Computed values

* ordered Sn0.5Ge0.5S0.5Te0.5 (space group R3m), +2.4% biaxial strain in the (0001) plane: PBEsol lattice constant a 4.207 Å, lattice constant c 19.97 Å, density 5.711 g/cm³, mean distance to the nearest neighbour 2.818 Å, shortest distance from S to its first shell of neighbours 2.770 Å, longest distance from S to its first shell of neighbours 2.928 Å
* La2MgO6Sn (space group R-3): r2SCAN lattice constant a 5.708 Å, lattice constant c 13.71 Å, density 6.656 g/cm³, mean distance to the nearest neighbour 2.120 Å, shortest distance from La to its first shell of neighbours 2.383 Å, longest distance from La to its first shell of neighbours 2.383 Å
* ordered Mg0.25Cd0.25Hg0.25Zn0.25O (space group Cm): r2SCAN lattice constant a 11.20 Å, lattice constant b 3.357 Å, lattice constant c 6.072 Å, density 6.879 g/cm³, mean distance to the nearest neighbour 2.025 Å, β of the conventional cell 99.26 °
* CuInMg2Se4 (space group Cm): r2SCAN lattice constant a 15.31 Å, lattice constant b 4.177 Å, lattice constant c 7.218 Å, density 4.427 g/cm³, mean distance to the nearest neighbour 2.503 Å, β of the conventional cell 118.1 °
* ordered CdSe0.5Te0.5 (space group Pmc21): PBEsol lattice constant a 4.449 Å, lattice constant b 7.680 Å, lattice constant c 7.268 Å, density 5.769 g/cm³, mean distance to the nearest neighbour 2.682 Å
* ordered Ta0.5Nb0.5As0.5P1.5 (space group Cm): r2SCAN lattice constant a 8.975 Å, lattice constant b 3.315 Å, lattice constant c 7.628 Å, density 7.378 g/cm³, mean distance to the nearest neighbour 2.502 Å, β of the conventional cell 118.8 °
* V3Ni (space group Pm-3n): r2SCAN lattice constant a 4.641 Å, density 7.027 g/cm³, mean distance to the nearest neighbour 2.389 Å [experimental value: a = 4.71 Å (A15)]
* zinc titanium nitride (space group I-42d), +4.5% biaxial strain in the (001) plane: r2SCAN lattice constant a 4.789 Å, lattice constant c 8.589 Å, density 4.763 g/cm³, mean distance to the nearest neighbour 1.972 Å, shortest distance from Ti to its first shell of neighbours 1.936 Å, longest distance from Ti to its first shell of neighbours 1.936 Å
* F3MgTl (space group Pm-3m), at 8 GPa: r2SCAN lattice constant a 3.970 Å, density 7.583 g/cm³, mean distance to the nearest neighbour 2.149 Å, shortest distance from F to its first shell of neighbours 1.985 Å, longest distance from F to its first shell of neighbours 1.985 Å, change in volume -7.907 %
* half-Heusler TaFeSb (space group F-43m), +1.6% biaxial strain in the (111) plane: r2SCAN lattice constant a 5.953 Å, density 11.29 g/cm³, mean distance to the nearest neighbour 2.529 Å, shortest distance from Fe to its first shell of neighbours 2.518 Å, longest distance from Fe to its first shell of neighbours 2.598 Å, strain normal to the (111) plane -1.365 % [experimental value: unstrained TaFeSb (cubic half-Heusler, F-43m): a = 5.938 Å (ceramic, powder XRD)]
* Ga2SSe2 (space group Imm2): r2SCAN lattice constant a 3.835 Å, lattice constant b 11.39 Å, lattice constant c 5.552 Å, density 4.510 g/cm³
* ordered Ga0.5Al0.5P0.5As0.5 (space group R3m), -2% uniaxial strain along [0001]: r2SCAN lattice constant a 3.951 Å, lattice constant c 18.89 Å, density 3.951 g/cm³, mean distance to the nearest neighbour 2.374 Å, shortest distance from As to its first shell of neighbours 2.419 Å, longest distance from As to its first shell of neighbours 2.427 Å
* ordered Al0.5In0.5GaS2Se (space group P1): HSE06 lattice constant a 6.666 Å, lattice constant b 6.684 Å, lattice constant c 6.757 Å, density 3.864 g/cm³, mean distance to the nearest neighbour 2.328 Å, shortest distance from Se to its first shell of neighbours 2.320 Å
* ordered Ge0.25Sn0.625Si0.125 (space group Cmm2), -3% biaxial strain in the (001) plane: r2SCAN lattice constant a 4.255 Å, lattice constant b 10.78 Å, lattice constant c 10.68 Å, density 5.199 g/cm³, mean distance to the nearest neighbour 2.590 Å, shortest distance from Si to its first shell of neighbours 2.589 Å
* Al2AuCuO4 (space group P-6m2), at 4 GPa: HSE06 lattice constant a 2.860 Å, lattice constant c 11.67 Å, density 7.603 g/cm³, mean distance to the nearest neighbour 1.905 Å, mean distance from the Al site to its 6 nearest neighbours 1.904 Å
* ordered Ga0.4Al0.6P (space group R3m), at 4 GPa: r2SCAN lattice constant a 3.814 Å, lattice constant c 46.71 Å, density 3.176 g/cm³, mean distance to the nearest neighbour 2.334 Å
* Al2CaPt3 (space group P6/mmm): r2SCAN lattice constant a 5.594 Å, lattice constant c 3.900 Å, density 10.67 g/cm³, mean distance to the nearest neighbour 2.648 Å, mean distance from Pt to its 8 nearest neighbours 2.665 Å
* Ag2Br4Pb (space group C2/m): PBEsol lattice constant a 13.40 Å, lattice constant b 4.482 Å, lattice constant c 7.469 Å, density 5.674 g/cm³, mean distance to the nearest neighbour 2.656 Å, β of the conventional cell 104.3 °
* YScAlN3 (space group P3m1), -1% uniaxial strain along [0001]: PBEsol lattice constant a 3.187 Å, lattice constant c 7.627 Å, density 5.022 g/cm³, mean distance to the nearest neighbour 2.206 Å, shortest distance from N to its first shell of neighbours 2.139 Å, longest distance from N to its first shell of neighbours 2.335 Å
* aluminium nitride (space group R3m), +1.6% uniaxial strain along [0001]: r2SCAN lattice constant a 3.086 Å, lattice constant c 38.25 Å, density 3.235 g/cm³, mean distance to the nearest neighbour 1.893 Å, shortest distance from N to its first shell of neighbours 1.891 Å, longest distance from N to its first shell of neighbours 1.916 Å [experimental value: unstrained AlN (P63mc): density 3.255 g/cm³ (ceramic, 98-99.8% purity)]
* RuTi5 (space group Cmmm), +3% uniaxial strain along [100]: r2SCAN lattice constant a 4.660 Å, lattice constant b 13.84 Å, lattice constant c 3.069 Å, density 5.712 g/cm³, mean distance to the nearest neighbour 2.672 Å, shortest distance from Ru to its first shell of neighbours 2.528 Å
* cadmium indium selenide (space group I-42m): r2SCAN lattice constant a 5.828 Å, lattice constant c 12.02 Å, density 5.352 g/cm³, mean distance to the nearest neighbour 2.619 Å [experimental value: CdIn2Se4 (tetragonal pseudocubic, P-42m): density 5.54 g/cm³]
* MgN2Zn2 (space group P-3m1), +2% biaxial strain in the (0001) plane: r2SCAN lattice constant a 3.377 Å, lattice constant c 5.627 Å, density 5.470 g/cm³, mean distance to the nearest neighbour 2.111 Å, shortest distance from Zn to its first shell of neighbours 2.049 Å, longest distance from Zn to its first shell of neighbours 2.049 Å
* HP-Bi2O3 (space group P31c), -1.6% biaxial strain in the (0001) plane: r2SCAN lattice constant a 7.678 Å, lattice constant c 6.106 Å, density 9.927 g/cm³, mean distance to the nearest neighbour 2.124 Å, shortest distance from O to its first shell of neighbours 2.119 Å, longest distance from O to its first shell of neighbours 2.429 Å [experimental value: unstrained Bi2O3 (α (bismite), P21/c): density 9.371 g/cm³ (298 K, X-ray density)]